Calculated properties

As measured, InN (P63mc) has a volume of 15.39 Å³/atom (diffraction). With PBEsol, we obtain for zinc-blende InN a volume of 15.5 Å³/atom.
With PBEsol, we obtain for tetragonal magnesium yttrium oxide (MgY2O4) (I4/mmm, #139) (at 2 GPa) a volume of 11.6 Å³/atom.
Calculations on orthorhombic ordered SrZr0.5Ti0.5O3 (Pmm2, #25) with SevenNet-l3i5 (machine-learned potential) yield a volume of 13.8 Å³/atom.
Calculations on Ga3NAs2 (P3m1) with PBEsol yield an energy of formation of -0.12 eV/atom.
Calculations on Mg2Zn3O5 (R3m) (at 1.5 GPa) with LDA yield a hole mass (harmonic mean over directions) of 0.866 m_e.
Calculations on orthorhombic ordered Si0.5Ge0.5 (Imm2, #44) with MACE-MPA-0 (machine-learned potential) yield a shear modulus (Hill average) of 44.07 GPa and a Young's modulus (Hill average) of 111.5 GPa.
With PBE, we obtain for CaF3K fluoroperovskite (Pm-3m, #221) a volume of 18.0 Å³/atom.
With PBEsol+D3(BJ), we obtain for GaBPSb (P3m1) an energy of formation of 0.00 eV/atom.
With PET-OMat-S (machine-learned potential), we obtain for monoclinic zirconium tin nitride (Zr5SnN6) (C2/m, #12) a shear modulus (Hill average) of 88.09 GPa, a Young's modulus (Hill average) of 228.8 GPa, a Poisson's ratio (Hill average) of 0.298, a longitudinal speed of sound in a polycrystal of 6.563 km/s, a transverse speed of sound in a polycrystal of 3.518 km/s and an elastic Debye temperature of 499.9 K.
With MACE-MPA-0 (machine-learned potential), we obtain for Zr3Si3N8 (P-6) a lowest optical phonon at the zone centre (negative if imaginary) of -211.9 cm⁻¹.
With PBE, we obtain for tetragonal CaO2STi (P4/mmm, #123) a lowest optical phonon at the zone centre (negative if imaginary) of -265.7 cm⁻¹.
Calculations on rock-salt TeZn with SCAN yield a density of states within about 0.2 eV of the Fermi level of 0.455 states/eV per atom and a mean Fermi velocity of 6.687 10⁵ m/s.
Calculations on monoclinic ordered W0.25Mo0.75S2 (Cm, #8) with PBE+D3(BJ) yield a hole mass (harmonic mean over directions) of 0.679 m_e, a shear modulus (Hill average) of 46.16 GPa, a Young's modulus (Hill average) of 111.0 GPa and a Poisson's ratio (Hill average) of 0.203.
Calculations on trigonal ordered W0.5Mo0.5S2 (P-3m1, #164) with PBE+D3(BJ) yield an energy of formation of -0.99 eV/atom.
With PBE, we obtain for monoclinic Pt-Ni compound PtNi3 (C2/m, #12) a volume of 12.2 Å³/atom.
With PBEsol, we obtain for monoclinic ordered NiPtGe0.5Si1.5 (Pm, #6) (at 2.5 GPa) a density of states within about 0.4 eV of the Fermi level of 0.277 states/eV per atom.